Calculated properties

crystal, symmetry, case, functional, remark, VBM depth below vacuum [eV], lab value
MgGeAs2, I-42d, "(110) surface, 4.2 Å film", HSE, -, 5.79, -
(11-20) wurtzite MgO surface, P6_3mc, 8.3 Å film, r²SCAN, -, 5.81, MgO (Fm-3m): ionisation energy = 6.7 eV (MIES)
ordered Mo0.75W0.25Se0.5Te1.5, -, two-dimensional crystal, r²SCAN, doubtful, 4.64, -
hexagonal WS2, P6_3/mmc, "two-dimensional crystal, 3 layers", rev-vdW-DF2, -, 5.31, "WS2 (R3m): ionisation energy = 5.74 eV (film, 1 layer)"